First-principles data

Si11 Sn1 (C222), +1.6% biaxial strain in the (001) plane
functional: DFT (r2SCAN)
lattice constant a: 2.760 Å
lattice constant b: 6.967 Å
lattice constant c: 20.78 Å
density: 3.554 g/cm³
mean distance to the nearest neighbour: 2.510 Å
shortest distance from Sn to its first shell of neighbours: 2.760 Å

Bi1 Na1 S2 (R-3m), -1.5% biaxial strain in the (0001) plane
functional: DFT-PBE
lattice constant a: 4.008 Å
lattice constant c: 20.69 Å
density: 5.127 g/cm³
mean distance to the nearest neighbour: 2.863 Å
shortest distance from Na to its first shell of neighbours: 2.933 Å
longest distance from Na to its first shell of neighbours: 2.933 Å

Al3 Ga3 N1 P5 (Cm), +1% uniaxial strain along [010]
functional: DFT-PBE
lattice constant a: 13.98 Å
lattice constant b: 3.825 Å
lattice constant c: 8.976 Å
density: 3.304 g/cm³
mean distance to the nearest neighbour: 2.236 Å
shortest distance from Ga to its first shell of neighbours: 2.036 Å

Cu1 F6 Sn1 (R-3)
functional: DFT-PBE
lattice constant a: 5.357 Å
lattice constant c: 13.99 Å
density: 4.244 g/cm³
mean distance to the nearest neighbour: 2.012 Å
experimental value: a = 5.13, c = 13.82 Å (diffraction)

Al2 As1 Ga1 La2 (Imm2), +2.4% biaxial strain in the (001) plane
functional: DFT-PBEsol
lattice constant a: 4.432 Å
lattice constant b: 4.446 Å
lattice constant c: 14.49 Å
density: 5.543 g/cm³
mean distance to the nearest neighbour: 2.717 Å
shortest distance from As to its first shell of neighbours: 2.469 Å

B6 Pt1 Rh5 (R32)
functional: DFT-PBEsol
lattice constant a: 5.926 Å
lattice constant c: 11.96 Å
density: 10.61 g/cm³
mean distance to the nearest neighbour: 2.082 Å
shortest distance from Rh to its first shell of neighbours: 2.182 Å
longest distance from Rh to its first shell of neighbours: 2.219 Å

Hf2 N3 V1 (P-3m1)
functional: DFT (r2SCAN)
lattice constant a: 3.146 Å
lattice constant c: 14.91 Å
density: 11.69 g/cm³
mean distance to the nearest neighbour: 2.175 Å
shortest distance from V to its first shell of neighbours: 2.044 Å
longest distance from V to its first shell of neighbours: 2.255 Å

Ga1 Li3 (Fm-3m), +1% uniaxial strain along [111]
functional: DFT-PBE
lattice constant a: 6.397 Å
density: 2.298 g/cm³
mean distance to the nearest neighbour: 2.763 Å
shortest distance from Ga to its first shell of neighbours: 2.763 Å
longest distance from Ga to its first shell of neighbours: 2.790 Å
mean transverse strain: -0.128 %

rubidium-intercalated graphite (RbC8), at 4 GPa
functional: DFT (r2SCAN)
lattice constant a: 4.931 Å
lattice constant b: 8.541 Å
lattice constant c: 21.34 Å
density: 2.683 g/cm³
mean distance to the nearest neighbour: 1.598 Å
shortest distance from Rb to its first shell of neighbours: 3.024 Å
experimental value: RbC8 (KC8 type, Fddd): a = 4.94, c = 22.73 Å (on the paper's own axes)

Hg1 Se1 Te1 Zn1 (R3m), -1% uniaxial strain along [11-20]
functional: DFT-PBE
lattice constant a: 4.404 Å
lattice constant c: 21.48 Å
density: 6.571 g/cm³
mean distance to the nearest neighbour: 2.583 Å
shortest distance from Te to its first shell of neighbours: 2.679 Å
longest distance from Te to its first shell of neighbours: 2.843 Å

Co2 Ni1 Si6 (Immm), +1% uniaxial strain along [001]
functional: DFT-PBEsol
lattice constant a: 3.761 Å
lattice constant b: 5.302 Å
lattice constant c: 11.41 Å
density: 5.037 g/cm³
mean distance to the nearest neighbour: 2.301 Å
shortest distance from Ni to its first shell of neighbours: 2.314 Å

In2 O6 Pb1 Zr1 (R32), at 4.5 GPa
functional: DFT (r2SCAN)
lattice constant a: 5.759 Å
lattice constant c: 13.75 Å
density: 7.874 g/cm³
mean distance to the nearest neighbour: 2.080 Å
shortest distance from Pb to its first shell of neighbours: 2.362 Å
longest distance from Pb to its first shell of neighbours: 2.362 Å